Calculated properties

Sn4Si7C [Pm]
functional: DFT-r2SCAN
density of states within about 0.4 eV of the Fermi level: 0.122 states/eV per atom

palladosilicide (Pd2Si), -3% biaxial strain in the (11-20) plane, other dimensions held
functional: PET-OMAD-S (machine-learned potential)
energy relative to the unstrained cell: 34.21 meV/atom
mean in-plane stress, positive in tension: -14.40 GPa

orthorhombic NbAlF8 [Amm2]
functional: GW (G0W0@PBEsol)
calculated smallest direct gap: 9.679 eV
median energy of the optical transitions: 16.98 eV

borazine (BNH2), at 1 GPa
functional: r2SCAN+D3(BJ)
lattice constant a: 5.151 Å
lattice constant c: 15.28 Å
density: 1.319 g/cm³
mean distance to the nearest neighbour: 1.099 Å
shortest distance from H to its first shell of neighbours: 1.008 Å
longest distance from H to its first shell of neighbours: 1.193 Å
observed: BNH2 (tetragonal, P41212) at ambient pressure: a = 5.463, c = 16.315 Å (160 K), density = 1.115 g/cm³ (115 K, calculated from lattice parameters)

trigonal Nb5Ta4 [P-3m1]
functional: DFT-r2SCAN
density of states within about 0.2 eV of the Fermi level: 1.324 states/eV per atom

Pt3Si [C2/m], -1% biaxial strain in the (100) plane
functional: DFT-HSE06
density of states within about 0.2 eV of the Fermi level: 0.133 states/eV per atom
energy relative to the unstrained cell: 3.246 meV/atom
mean in-plane stress, positive in tension: -3.514 GPa

orthorhombic Pb4Au3SrBaAs [Pmm2]
functional: DFT (LDA)
density of states within about 0.2 eV of the Fermi level: 0.458 states/eV per atom

BaZnCdGa2 [Imm2], on the lattice of BaZnInGa2
functional: DFT-HSE06
calculated band gap: 0.00 eV

Ru3Co2 [I4/mmm]
functional: DFT-PBEsol
density of states within about 0.2 eV of the Fermi level: 1.309 states/eV per atom
spin polarisation near the Fermi level: -7.57 %
largest spin moment on one atom: 1.192 μB
magnetocrystalline anisotropy (positive for an easy axis): -0.038 meV/atom
magnetocrystalline anisotropy per volume (positive for an easy axis): -0.503 MJ/m³
orbital moment of the most magnetic element: 0.048 μB

rhombohedral OsFe2B3 [R32]
functional: PBEsol+SOC
density of states within about 0.2 eV of the Fermi level: 0.396 states/eV per atom

rhombohedral Zn3Be2S3Te2 [R3m], +1.8% shear strain between [0001] and [1-100]
functional: DFT-HSE06
calculated smallest direct gap: 1.495 eV
hole mass (harmonic mean over directions): 0.310 m_e
energy relative to the unstrained cell: 0.610 meV/atom
shear stress: 0.516 GPa

tetragonal K2CN2 [I4/mmm]
functional: v2-sregTM
remark: doubtful
hole mass (harmonic mean over directions): 6.958 m_e

hexagonal Ga5Sb3S [P63/mcm]
functional: DFT-r2SCAN
volume: 22.5 Å³/atom

tetragonal Co6TaZrSc4 [I4/mmm]
functional: DFT-PBEsol
density of states within about 0.4 eV of the Fermi level: 0.757 states/eV per atom
spin polarisation near the Fermi level: 8.56 %
shear modulus (Hill average): 59.39 GPa
Young's modulus (Hill average): 155.4 GPa
elastic constant C11: 225.1 GPa
elastic constant C12: 105.8 GPa

monoclinic ReMo4S9Te [Cm], -0.8% biaxial strain in the (001) plane
functional: r2SCAN+D3(BJ)
calculated band gap: 0.00 eV

zeta′-SnAu5, -1.5% biaxial strain in the (0001) plane
functional: PET-OMat-S (machine-learned potential)
volume: 18.8 Å³/atom
observed: unstrained SnAu5 (R32): volume = 17.88 Å³/atom (diffraction)